Computed values

Measurements on unstrained HfSe2 (P-3m1) find a band gap of 1.1 eV. At the PBE0 level, 1T-HfSe2 (+3.6% shear deformation between [11-20] and [0001]) shows a calculated band gap of 1.57 eV.
According to r2SCAN, In2Al3N2As3 (R3m) (at 2 GPa) has a calculated band gap of 0.00 eV.
At the LDA level, TiGeO4 (#14) (-1.5% [100] uniaxial strain) shows a calculated band gap of 1.44 eV.
At the PBE0@PBE level, LaTaO4 (#36) shows a calculated band gap of 5.98 eV.
According to HSE06@PBE, ordered Si0.5Sn0.5O2 (#115) has a calculated band gap of 3.13 eV.
Measurements on unstrained BiSb3Te6 (alloy, R-3m) find a band gap of 0.17 eV (FTIR absorption edge). At the PBE+D3(BJ) level, BiSb3Te6 (Cm) (+3% biaxial strain in the (100) plane) shows a calculated band gap of 0.00 eV.
Experiment gives unstrained WSe2 (2H, P63/mmc) a band gap of 1.2 eV (bulk, indirect). At the GW (G0W0@PBEsol) level, 2H-WSe2 (+2.4% (0001) biaxial strain) shows a calculated band gap of 1.18 eV.
Measurements on CuInSe2 (I-42d) find a band gap of 1.0 eV. At the HSE06 level, chalcopyrite CuInSe2 (remark: doubtful: the step to a band edge, which was taken from another method's bands, may not hold here) shows a calculated band gap of 0.77 eV.
According to PBEsol, an ultrathin sheet of Hf3S4Se2 (isotropic in-plane strain of +0.75%) has a calculated band gap of 1.00 eV.
In experiments on unstrained HfO2 (monoclinic, P21/c), the band gap is 6.0 eV (approximate). At the PBE level, HfO2 (P3121) (on the lattice of TiO2) shows a calculated band gap of 4.57 eV.
According to HSE06@PBE, Pb2HfGeN4 (#8) has a calculated band gap of 2.59 eV.
According to PBEsol, Li5F3Cl2 (#166) (P = 3 GPa) has a calculated band gap of 4.68 eV.
According to LDA, Sn3S4Se2 (#164) has a calculated band gap of 0.64 eV.
At the HSE06@PBE level, MgHg3Zn2S6 (#156) (-2.25% strain along the [0001] axis, no transverse cell relaxation) shows a calculated band gap of 1.31 eV.
According to PBE0@PBE, MgZn5O6 (#156) (+1% (0001) biaxial strain) has a calculated band gap of 3.42 eV.
According to HSE06, an ultrathin sheet of ordered PbSnI3.5Br0.5 has a calculated band gap of 2.82 eV.
According to HSE06@PBE, Rb6OBr4 (#167) has a calculated band gap of 3.06 eV.
According to TPSS, LuYZrTa (#25) (P = 8 GPa) has a calculated band gap of 0.00 eV.
According to TPSS, Y4As2Se3 (#187) (in the Y4As2S3 lattice) has a calculated band gap of 0.00 eV.
Measurements on Ba2BiTaO6 (R-3) find a band gap of 3.2 eV (film, 40 nm, optical absorption). At the PBEsol level, Ba2BiTaO6 (#12) shows a calculated band gap of 2.37 eV.
As measured, unstrained SrSnO3 (Pnma) has a band gap of 3.9 eV (powder, 295 K, UV-Vis-NIR reflectance). At the PBEsol level, SrSnO3 (#221) (in the SrRuO3 lattice) shows a calculated band gap of 2.96 eV.
At the r2SCAN level, Si7C9 (#25) (P = 1 GPa) shows a calculated band gap of 0.00 eV.
In experiments on SnS (herzenbergite, Pnma), the band gap is 1.1 eV (indirect). At the WC level, SnS (#44) shows a calculated band gap of 0.00 eV.
At the PBE+U level, K2NiO2 (#139) (-3% (001) biaxial strain) shows a calculated band gap of 3.09 eV.
At the PBE+D3(BJ) level, ordered MoS0.5Se0.5Te (#156) (-0.75% (0001) biaxial strain) shows a calculated band gap of 0.21 eV.
At the PBE level, CdHfP2 (#160) (P = 1 GPa) shows a calculated band gap of 0.62 eV.
According to HSE06@PBE, WMoO6 (Pm) (+1.5% shear strain between [100] and [010]) has a calculated band gap of 2.96 eV.
According to HSE06, GeSiN2 (P3m1) has a calculated band gap of 2.13 eV.
As measured, ScNiSb (F-43m) has a band gap of 0.38 eV (Arrhenius fit of resistivity). At the GW (G0W0@PBEsol) level, half-Heusler ScNiSb shows a calculated band gap of 0.63 eV.
According to SCAN, K2TiMoO6 (#123) (P = 20 GPa) has a calculated band gap of 0.00 eV.
According to PBEsol, Na2SbNO6 (#155) has a calculated band gap of 1.86 eV.
At the RPBE level, InSc3O6 (#8) shows a calculated band gap of 3.55 eV.